First-principles data

Crystal & Symmetry & System & Method & Remark & Result & expt. \\
\hline
Hf$_{2}$NbN$_{3}$ & Immm, no. 71 & - & HSE03+SOC & - & electronic density of states near the Fermi level (within about 0.2 eV) 0.263 states/eV per atom & - \\
lithium niobate-type ZnGeO$_{3}$ & - & - & r2SCAN meta-GGA & - & static ε$_{r}$ 18 & - \\
Y$_{2}$CuSn & P4/mmm, no. 123 & - & r2SCAN meta-GGA & - & mass per unit volume 6.216 g/cc; mean nearest-neighbor separation 3.159 Å; unit-cell parameter a 4.953 Å; c lattice constant 3.921 Å; mean distance d$_{avg}$ of the 14 nearest atoms from the Cu site 3.366 Å & - \\
RhSn$_{2}$ & Fm$\bar{3}$m, no. 225 & - & SCAN & - & mean atomic volume 21 A^3/atom & RhSn2 (I4/mcm): volume 19.37 Å³/atom (diffraction) \\
Ga$_{4}$Te$_{3}$SSe$_{2}$ & Cm, no. 8 & - & GGA-PBEsol & - & conduction-band effective mass 0.34 m₀ & - \\
CoMoF6 & R-3 & - & r2SCAN meta-GGA & not the ground state & mean atomic volume 13 A^3/atom & - \\
Rb3La3S3Te2Se & Cm & - & HISS & - & compression modulus 34 GPa & - \\
Y3Zn2CdIn6 & C2/m & - & MACE-MPA-0 (machine-learned potential) & - & mean atomic volume 24 A^3/atom & - \\
W$_{3}$Ti & Fm$\bar{3}$m, no. 225 & - & HSE06 hybrid DFT & - & calculated band gap 0.0 eV & - \\
Hf$_{3}$ZrS$_{2}$ & P$\bar{3}$m1, no. 164 & - & optPBE-vdW & - & electronic density of states near the Fermi level (within about 0.4 eV) 0.344 states/eV per atom; ΔH$_{mix}$ relative to Zr$_{2}$S (P$\bar{3}$m1) and Hf$_{2}$S (P$\bar{3}$m1) 0.349 meV per atom & - \\
Mg2C3 & C2/m & +3% biaxial strain in the (100) plane, other dimensions held & HSE06 hybrid DFT & - & mean nearest-neighbor separation 1.702 Å; shortest C–neighbor distance in the first coordination shell 1.326 Å; largest C–ligand distance in the first coordination shell 1.326 Å & - \\
Ca$_{2}$Ag & I4/mcm, no. 140 & - & HSE06 hybrid DFT & - & E$_{f}$ -0.2 eV per atom & - \\
La$_{4}$SnGe$_{3}$ & Cm, no. 8 & biaxial ε$_{∥}$ = -1%, (010) plane & PET-OMat-S (machine-learned potential) & without LO-TO splitting & highest phonon wavenumber at q = 0 (without LO–TO splitting) 164 cm^-1 & - \\
Sc$_{2}$InGaN$_{4}$ & P2/m, no. 10 & - & PET-OMAD-S+D3(BJ) (machine-learned potential) & - & mean atomic volume 11 A^3/atom & - \\
ScPdAg & I4mm, no. 107 & - & r2SCAN meta-GGA & - & calculated band gap 0.0 eV & - \\
ZrAuGe2 & P4/nmm & - & mBEEF & doubtful: the cell isn't fully relaxed & E$_{f}$ -0.5 eV per atom & - \\
Sc$_{4}$RuCo & I422, no. 97 & - & HSE03 & - & mean atomic volume 19 A^3/atom & - \\
CuAuSn & F$\bar{4}$3m, no. 216 & - & DFT-LDA & - & electronic density of states near the Fermi level (within about 0.2 eV) 0.360 states/eV per atom; ⟨v$_{F}$⟩ 11.36 10⁵ m/s & - \\
Ga$_{2}$O$_{3}$ & Pnma, no. 62 & - & r2SCAN meta-GGA & - & mass per unit volume 5.374 g/cc; mean nearest-neighbor separation 1.865 Å; unit-cell parameter a 5.555 Å; lattice parameter b 2.914 Å; c lattice constant 14.31 Å; mean radius of the first coordination shell around the gallium site 2.323 Å & Ga2O3 (hexagonal): density 6440 kg/m³, or 6.44 g/cm³ \\
W2STe3 & P-3m1 & - & rVV10 & - & lowest optical phonon frequency at Γ (imaginary shown as negative) 13.24 cm^-1 & - \\
In$_{2}$Ga$_{2}$As$_{3}$Sb & P3m1, no. 156 & +0.8% [1$\bar{1}$00] uniaxial strain & r2SCAN meta-GGA & - & ⟨ε$_{⊥}$⟩ -0.213 % & - \\
BaAgIn$_{2}$Ge & Imm2, no. 44 & - & HSE12s & - & calculated band gap 0.0 eV & - \\
InSnSb & P3m1, no. 156 & -1.5% [0001] uniaxial strain & HSE06 hybrid DFT & - & lowest optical phonon frequency at Γ (imaginary shown as negative) 75.73 cm^-1 & - \\
rhombohedral barium hexafluorostannate & R-3m, #166 & at the lattice parameters of BaIrF$_6$ & SevenNet-l3i5 (machine-learned potential) & - & lowest optical phonon frequency at Γ (imaginary shown as negative) -41.42 cm^-1 & - \\